Simulation summary

With HSE06, we obtain for SnAs2O7 [R-3, rhombohedral] a calculated Eg of 4.75 eV.

Calculations on GaInZnS4 [I-4, tetragonal] with HSE06 yield a calculated Eg of 3.02 eV.

With r²SCAN, we obtain for CuCs2HS2 [P21/m, monoclinic] a calculated Eg of 1.89 eV.

With DD-RSH-CAM with spin-orbit coupling, we obtain for matlockite (PbClF) [P4/nmm] a calculated Eg of 5.10 eV. Experimentally, it has an optical gap of 4.59 eV (single crystal, transmission edge).

With HSE06, we obtain for CuGeI3 [P-3m1] a calculated Eg of 2.33 eV.

Calculations on AgLiF6 [R-3, rhombohedral] with DD-RSH-CAM with spin-orbit coupling yield a calculated Eg of 5.95 eV.

With optB86b-vdW, we obtain for GaTl3S3 [P-1, triclinic] a calculated Eg of 1.19 eV.

With HSE06, we obtain for chalcopyrite GaCuSe2 a calculated Eg of 1.41 eV. As measured, GaCuSe2 (I-42d) has a band gap of 1.68 eV (chalcopyrite).

With HSE06, we obtain for monoclinic InLi3Cl6 a calculated Eg of 4.91 eV.

Calculations on AlNa3Rb2O4 [C2, monoclinic] with HSE06 yield a calculated Eg of 4.07 eV.

With r²SCAN, we obtain for Cd2GeS4 [I-4, tetragonal] a calculated Eg of 2.18 eV.

With DD-r2SCANH with spin-orbit coupling, we obtain for ZnCs2O2 [I4/mmm, tetragonal] a calculated Eg of 5.04 eV.

With r²SCAN, we obtain for Ga4NiLuH [Cmcm, orthorhombic] (no spin) a calculated Eg of 0.00 eV.

With DD-r2SCANH with spin-orbit coupling, we obtain for Be2CuO2F [Cmc21, orthorhombic] a calculated Eg of 3.94 eV.

With optB86b-vdW, we obtain for BaAs4O7 [P6/mmm, hexagonal] a calculated Eg of 1.03 eV.

With r²SCAN, we obtain for RbTlI2O6 [R3m, rhombohedral] a calculated Eg of 3.18 eV.

With HSE06, we obtain for In2MgSe4 [I-4, tetragonal] a calculated Eg of 2.30 eV.

With HSE06, we obtain for rock salt EuS a calculated Eg of 0.75 eV. In experiments on EuS (Fm-3m), the optical gap is 1.64 eV (298 K, absorption edge, optical absorption).

With HSE06, we obtain for Al2SrSe4 [Cccm, orthorhombic] a calculated Eg of 3.89 eV.

With r²SCAN, we obtain for GaNi4Ge3 [P21/m, monoclinic] a calculated Eg of 0.00 eV.

With HSE06, we obtain for beta-GaS [P63/mmc, hexagonal] a calculated Eg of 2.30 eV. As measured, GaS (P63/mmc) has a band gap of 2.5 eV.

Calculations on Al2Hf2MgLi [P-4m2, tetragonal] with GGA-PBE yield a calculated Eg of 0.00 eV.

With HSE06, we obtain for CdCa2As2 [Cmc21, orthorhombic] a calculated Eg of 1.58 eV. In experiments on it, the band gap is 1.0 eV (UV/vis absorption).

Calculations on LuOAt [P4/nmm, tetragonal] with HSE06+D3 yield a calculated Eg of 3.35 eV.

Calculations on SrS2 [I4/mcm] (start: r²SCAN) with GW (G0W0 from r2SCAN) yield a calculated Eg of 3.13 eV. Experimentally, SrS2 (C2/c) has a band gap of 2.47 eV (nanostructure, diffuse reflectance).

Calculations on TlCu3S2 [P-3m1] with HSE06 yield a calculated Eg of 1.59 eV.

With HSE06, we obtain for Sr4Bi2O [I4/mmm] a calculated Eg of 1.42 eV.

With r2SCAN+rVV10, we obtain for K2Te2S [Cc, monoclinic] a calculated Eg of 0.88 eV.

With r²SCAN, we obtain for AlLiSi [F-43m, cubic] a calculated Eg of 0.31 eV.

Calculations on Ru2Rh5Sn [P4/mmm] with r²SCAN yield a calculated Eg of 0.00 eV.

Calculations on MgLiCl3 [P21/m, monoclinic] with HSE06 yield a calculated Eg of 6.93 eV.

Calculations on Ca3Al2As4 [C2/c] with HSE06 yield a calculated Eg of 1.73 eV.